When BeZnB (space group F-43m) is calculated with SevenNet-l3i5 (machine-learned potential), the V/N is 10.6 Å3/atom.
We ran PET-OMat-S (machine-learned potential) on Cd₂Cl₂F₄InTl (space group I4mm) (pressurized to 1 GPa) and found that its V/N is 22.0 Å3/atom.
When HfZrV₂Sn₂ intermetallic (space group Cmcm) is calculated with SevenNet-0 (machine-learned potential) (remark: doubtful: it relaxed to a cell whose proportions differ from the given one's by over 8%), the V/N is 20.5 Å3/atom.
We ran r2SCAN+D3(BJ) on gamma-GaSe (space group R3m) and found that its V/N is 24.5 Å3/atom. When GaSe (P63/mmc) is measured, the volume is 24.24 Å³/atom (diffraction).
When HfZr3Ag2 (space group P4mm) is calculated with vdW-DF-cx, the V/N is 20.5 Å3/atom.
When MgScHf intermetallic (space group I4mm) is calculated with HSEsol, the V/N is 22.6 Å3/atom.
We ran HSE06 on cobalt germanide (Co₃Ge) (space group Pm-3m) and found that its V/N is 12.3 Å3/atom.
We ran rSCAN on Mo₂VRh intermetallic (space group P4/mmm) and found that its V/N is 14.6 Å3/atom.
When magnesium lead zinc selenide (MgPbZnSe₃) (space group P3m1) is calculated with HSE06, the V/N is 28.9 Å3/atom.
When Hf₃Se₅Te (space group P3m1) is calculated with BEEF-vdW, the V/N is 28.4 Å3/atom.
We ran SCAN on Ru2W3C2N3 (space group P-6m2) and found that its V/N is 10.1 Å3/atom.
When CdS₃SeZn₃ (space group R3m) is calculated with Stillinger-Weber (force field), the V/N is 21.8 Å3/atom.
We ran r²SCAN on barium zirconium nitride (BaZrN₂) (space group I-42d) and found that its V/N is 19.4 Å3/atom.
When ZnPd₂Cu intermetallic (space group Fm-3m) (under biaxial strain of +0.8% in the (110) plane) is calculated with PBEsol, the V/N is 13.4 Å3/atom.
When wolframite-type O₄ScTa (under biaxial strain of -0.75% in the (010) plane) is calculated with HSE12s, the V/N is 11.4 Å3/atom.
We ran PBEsol on NiAl₃ intermetallic (space group C2/m) (uniaxial strain ε = +1% along [100]) and found that its V/N is 13.9 Å3/atom.